First-principles data

ScTaSe2Te2 (P3m1) / SevenNet-0 (machine-learned potential) (remark: doubtful: it includes the strain energy of another functional's geometry) / formation energy -0.87 eV/atom
titanium bismuth iron oxide (TiBiFe2O6) (R3), at 3 GPa / HSE06 / magnetic moment 0.10 μB/atom
lead hafnium titanium oxide (Pb2HfTiO6) (P4mm) / rSCAN / hole mass (harmonic mean over directions) 0.548 m_e / energy relative to the Pmm2 structure -5.93 meV/atom
cadmium mercury zinc telluride (Cd2Hg3ZnTe6) (P3m1), P3m1 order with 40% unlike pairs / r2SCAN / volume 34.3 Å³/atom
WVS2Te2, sheet, +3% biaxial strain in its plane / PBEsol / magnetic moment 0.00 μB/atom
wurtzite InP / PET-OMAD-S+D3(BJ) (machine-learned potential) (remark: without LO-TO splitting) / highest zone-center phonon 337 cm-1 [experiment: InP (zinc blende, F-43m): highest zone-centre phonon = 302 cm⁻¹ (confocal micro-Raman)]
scandium indium nitride (Sc3InN4) (C2/m), +2.25% biaxial strain in the (001) plane / PET-OMat-S (machine-learned potential) / volume 12.3 Å³/atom
rock-salt CsCl (Fm-3m) / PBEsol / mean electronic relative permittivity 2.505 [experiment: CsCl (phase not stated): electronic permittivity = 2.6 (square of refractive index, labelled sodium D line)]
Co-Cd compound Co3Cd4 (C2/m) / r2SCAN / density of states at the Fermi level 0.373 states/eV per atom / spin polarisation near the Fermi level -9.61 % / largest spin moment on one atom 1.816 μB
TaNbP2 (Imm2) / r2SCAN / volume 15.9 Å³/atom
SnSi3O8 (Pmmm) / MACE-MPA-0 (machine-learned potential) / volume 9.2 Å³/atom
A15 Mo3Ga / PBEsol / density of states within about 0.2 eV of the Fermi level 0.449 states/eV per atom
sodium aluminum phosphide (Na3AlP2) (C2/c), -4.5% biaxial strain in the (001) plane / LDA / calculated band gap 1.42 eV
Fe2GaSb (P21), -0.8% biaxial strain in the (001) plane / PBE / magnetic moment 0.64 μB/atom
CuSn2SbF8 (P4mm) / SCAN (remark: doubtful: it includes the strain energy of another functional's geometry) / formation energy -2.03 eV/atom
cesium manganese chromium fluoride (CsMnCrF6) (Imma) / PBE+U / largest spin moment on one atom 4.670 μB
WMoGe2Si2 (Amm2), +2% biaxial strain in the (001) plane / r2SCAN (remark: doubtful) / density of states within about 0.2 eV of the Fermi level 0.092 states/eV per atom
Ga2S2Se (P-3m1), at 0.5 GPa / PBE+D3(BJ) / lattice constant a 3.679 Å / lattice constant c 9.539 Å / density 4.197 g/cm³ / longest distance from Ga to its first shell of neighbours 2.359 Å / change in volume -1.369 %
zinc hafnium tin oxide (Zn2HfSnO6) (R3) / PBEsol / volume 11.4 Å³/atom
MgSiN2 (R3m) / PBEsol / calculated smallest direct gap 1.484 eV [experiment: MgSiN2 (Pna21): smallest direct gap = 6.35 eV (film, optical transmittance)]
magnesium zinc oxide (MgZn3O4) (Amm2) / WC / volume 12.4 Å³/atom
niobium ruthenium oxide (NbRu3O8) (Cmmm), +2% biaxial strain in the (100) plane / GFN1-xTB (tight binding) / energy relative to the unstrained cell 7.864 meV/atom / mean in-plane stress, positive in tension 5.817 GPa
scandium tantalum oxide (ScTaO4) (Cmc2_1), +3% uniaxial strain along [010], other dimensions held / PBEsol / calculated band gap 3.15 eV
zirconium titanium silicide (ZrTiSi2) (P2_1/m) / PBEsol / density of states within about 0.2 eV of the Fermi level 0.312 states/eV per atom